Calculated properties

| compound | space group | theory | remark | result | measured |
|---|---|---|---|---|---|
| Cd2SeS | P3m1 | r2SCAN+rVV10 | - | bandgap pressure coefficient αP 36.7 meV/GPa; calculated volumetric deformation potential of the energy gap -2.12 eV; calculated volume deformation potential of the minimum direct band gap -2.12 eV; K 57.9 GPa | - |
| CaPF7 | P-1 | DFT (r2SCAN) | - | bandgap pressure coefficient αP 72.8 meV/GPa; calculated volumetric deformation potential of the energy gap -3.01 eV; calculated volume deformation potential of the minimum direct band gap -3.03 eV; K 41.4 GPa | - |
| NbRhSr2O6 | Fm-3m | DFT (r2SCAN) | - | bandgap pressure coefficient αP 21.1 meV/GPa; calculated volumetric deformation potential of the energy gap -3.92 eV; calculated volume deformation potential of the minimum direct band gap -3.99 eV; K 186 GPa | - |
| Bi2AuF12 | P-1 | r2SCAN+rVV10 | - | bandgap pressure coefficient αP -58.8 meV/GPa; calculated volumetric deformation potential of the energy gap 1.09 eV; calculated volume deformation potential of the minimum direct band gap 0.89 eV; relative change in magnetic moment per unit volumetric strain, (dM/M)/(dV/V) -0.20; K 18.6 GPa | - |
| Cs3SrAg2S7C7N7 | I-42m | DFT (r2SCAN) | - | bandgap pressure coefficient αP 86.0 meV/GPa; calculated volumetric deformation potential of the energy gap -1.31 eV; K 15.2 GPa | - |
| monazite SmPO4 | - | DFT (r2SCAN) | 4f levels left out | bandgap pressure coefficient αP 29.2 meV/GPa; calculated volumetric deformation potential of the energy gap -3.80 eV; calculated volume deformation potential of the minimum direct band gap -4.33 eV; K 130 GPa | bulk modulus 127 GPa (polycrystal) |
| monetite (CaHPO4) | P1 | DFT (r2SCAN) | - | bandgap pressure coefficient αP 69.5 meV/GPa; calculated volumetric deformation potential of the energy gap -5.52 eV; calculated volume deformation potential of the minimum direct band gap -5.52 eV; K 79.5 GPa | - |
| HfCaLi2F8 | I-4 | DFT (r2SCAN) | - | bandgap pressure coefficient αP 25.6 meV/GPa; calculated volumetric deformation potential of the energy gap -2.12 eV; calculated volume deformation potential of the minimum direct band gap -2.25 eV; K 82.6 GPa | - |
| RuCoLa2O6 | P21/c | r2SCAN+U | - | bandgap pressure coefficient αP -11.1 meV/GPa; calculated volumetric deformation potential of the energy gap 1.83 eV; calculated volume deformation potential of the minimum direct band gap 1.85 eV; relative change in magnetic moment per unit volumetric strain, (dM/M)/(dV/V) 0.14; K 165 GPa | - |
| InYBa2O5 | Cmc21 | DFT (r2SCAN) | - | bandgap pressure coefficient αP 9.2 meV/GPa; calculated volumetric deformation potential of the energy gap -0.73 eV; calculated volume deformation potential of the minimum direct band gap -0.73 eV; K 79.2 GPa | - |
| Zn2SnGeN4 | Pmn21 | DFT (r2SCAN) | - | bandgap pressure coefficient αP 26.3 meV/GPa; calculated volumetric deformation potential of the energy gap -4.44 eV; calculated volume deformation potential of the minimum direct band gap -4.44 eV; K 169 GPa | - |
| ZnScInF6 | P312 | DFT (r2SCAN) | - | bandgap pressure coefficient αP -221 meV/GPa; calculated volumetric deformation potential of the energy gap 6.95 eV; calculated volume deformation potential of the minimum direct band gap 6.58 eV; K 31.5 GPa | - |
| HgMgTe2 | R3m | r2SCAN+rVV10 | - | bandgap pressure coefficient αP 66.7 meV/GPa; calculated volumetric deformation potential of the energy gap -2.71 eV; calculated volume deformation potential of the minimum direct band gap -2.71 eV; K 40.6 GPa | - |
| HfSr2GeO6 | P4/mmm | DFT (r2SCAN) | - | bandgap pressure coefficient αP 59.6 meV/GPa; calculated volumetric deformation potential of the energy gap -10.6 eV; calculated volume deformation potential of the minimum direct band gap -8.89 eV; K 178 GPa | - |
| MnZn4O5 | P3m1 | r2SCAN+U | - | bandgap pressure coefficient αP 1.1 meV/GPa; calculated volumetric deformation potential of the energy gap -0.16 eV; calculated volume deformation potential of the minimum direct band gap -0.21 eV; relative change in magnetic moment per unit volumetric strain, (dM/M)/(dV/V) 0.13; K 142 GPa | - |
| Bi3Mg3La | R-3 | r2SCAN+rVV10 | - | bandgap pressure coefficient αP -11.9 meV/GPa; calculated volumetric deformation potential of the energy gap 0.44 eV; K 36.8 GPa | - |
| CuMgGe2O6 | C2/c | DFT (r2SCAN) | - | bandgap pressure coefficient αP -14.0 meV/GPa; calculated volumetric deformation potential of the energy gap 1.57 eV; calculated volume deformation potential of the minimum direct band gap 1.57 eV; relative change in magnetic moment per unit volumetric strain, (dM/M)/(dV/V) 0.02; K 113 GPa | - |
| C5H12CuN2O4 | P-1 | r2SCAN+rVV10 | - | bandgap pressure coefficient αP 0.9 meV/GPa; calculated volumetric deformation potential of the energy gap -0.02 eV; calculated volume deformation potential of the minimum direct band gap -0.07 eV; K 16.7 GPa | - |
| GaCuSeS | I212121 | DFT (r2SCAN) | - | bandgap pressure coefficient αP 64.4 meV/GPa; calculated volumetric deformation potential of the energy gap -4.97 eV; calculated volume deformation potential of the minimum direct band gap -4.97 eV; K 77.3 GPa | - |
| CoAgF3 | R-3c | r2SCAN+U | - | bandgap pressure coefficient αP -4.7 meV/GPa; calculated volumetric deformation potential of the energy gap 0.43 eV; calculated volume deformation potential of the minimum direct band gap 0.47 eV; relative change in magnetic moment per unit volumetric strain, (dM/M)/(dV/V) 0.05; K 92.8 GPa | - |
| C26H32N2O8 | P-1 | r2SCAN+rVV10 | - | bandgap pressure coefficient αP -87.2 meV/GPa; calculated volumetric deformation potential of the energy gap 1.08 eV; calculated volume deformation potential of the minimum direct band gap 0.99 eV; K 12.4 GPa | - |
| Ca2AuP | P21/m | DFT (r2SCAN) | - | bandgap pressure coefficient αP -19.2 meV/GPa; calculated volumetric deformation potential of the energy gap 1.10 eV; calculated volume deformation potential of the minimum direct band gap 1.75 eV; K 57.2 GPa | - |
| Rb2PO3F | Pnma | DFT (r2SCAN) | - | bandgap pressure coefficient αP 152 meV/GPa; calculated volumetric deformation potential of the energy gap -4.45 eV; calculated volume deformation potential of the minimum direct band gap -4.45 eV; K 29.3 GPa | - |
| YCo3O6 | C2/m | r2SCAN+U | - | bandgap pressure coefficient αP 9.6 meV/GPa; calculated volumetric deformation potential of the energy gap -1.63 eV; calculated volume deformation potential of the minimum direct band gap -1.25 eV; K 169 GPa | - |